| compound | symmetry | theory | result | experiment |
|---|---|---|---|---|
| Sr2AlHO3 | I4mm, #107 | r2SCAN | mean Bader basin volume (Sr) 16.5 Å³; mean Bader basin volume (Al) 3.4 Å³; mean Bader basin volume (O) 14.0 Å³; mean Bader basin volume (H) 12.0 Å³ | - |
| KCrP2Se7 | C2, #5 | r2SCAN+rVV10 | mean electron mass 1.90 m_e | - |
| VO2(B) | C2/m, #12 | r2SCAN+U | shear modulus 62.8 GPa; Young's modulus 169 GPa; Poisson ratio 0.34; density 4.03 g/cm³; hydrostatic bulk modulus 175 GPa; universal anisotropy index 0.47 | density 4.05 g/cm³ (VO2(B)); VO2 (C2/m): bulk modulus 129.1 GPa (nanostructure, X-ray diffraction in a diamond anvil cell) |
| SrCuSi | P-6m2, #187 | r2SCAN | interband ε2 (3 eV) 3.8; interband ε2 (5 eV) 5.8 | - |
| C16H20Co3N14O12 | P-1, #2 | r2SCAN+rVV10 | electron mass within layers 16 m_e; electron density of states mass 7.8 m_e; effective density of conduction states at 300 K 5.5e+20 per cm³; distance to the next conduction band of its spin 0.04 eV; distance to the conduction bottom of the other spin 0.02 eV; hole mass 18 m_e | - |
| Zr4Au3In | P4/mmm | r2SCAN | net moment 0.00 μB/atom | - |
| CaPuIrO6 | P-31c | r2SCAN shifted to the HSE06 gap | refractive index at long wavelengths 3.78; electronic permittivity 14.3; birefringence at long wavelengths 2.059; birefringence at 589 nm 1.960; onset of direct absorption at 1 per μm 0.96 eV; calculated onset above band gap 0.00 eV | - |
| Ba2Ca4Bi3F2 | I4/mmm | r2SCAN+rVV10 | magnetisation 0.034 T; spin polarisation at Fermi level 81 % | - |
| Ca6Cu3Ge5 | Cm, #8 | r2SCAN | electrons per atom (filled shells, Cu 3d) 9.8; band centre from the Fermi level (filled shells, Cu 3d) -2.87 eV; electrons per atom (filled shells, Ge 4s) 1.6; band centre from the Fermi level (filled shells, Ge 4s) -8.33 eV; electrons per atom (filled shells, Ge 4p) 3.7; band centre from the Fermi level (filled shells, Ge 4p) -2.21 eV | - |
| CaPtAgGa2 | P4/nmm, #129 | r2SCAN | permittivity at 633 nm (ε1) -13; permittivity at 633 nm (ε2) 13 | - |
| Sc8RhPd2 | C2/m, #12 | r2SCAN | field gradient Vzz (Rh) -6.74 ×10²¹ V/m²; field gradient's asymmetry (Rh) 0.53; field gradient Vzz (Pd) -8.08 ×10²¹ V/m²; field gradient's asymmetry (Pd) 0.35; quadrupole coupling size (Pd) 129 MHz; highest NQR line (Pd) 37.8 MHz | - |
| Cs2CeI6 | Fm-3m, #225 | r2SCAN+rVV10 | field gradient Vzz (Cs) 0.00 ×10²¹ V/m²; field gradient Vzz (Ce) 0.00 ×10²¹ V/m²; field gradient Vzz (I) 8.12 ×10²¹ V/m²; field gradient's asymmetry (I) 0.00; quadrupole coupling size (I) 135 MHz; highest NQR line (I) 40.5 MHz | - |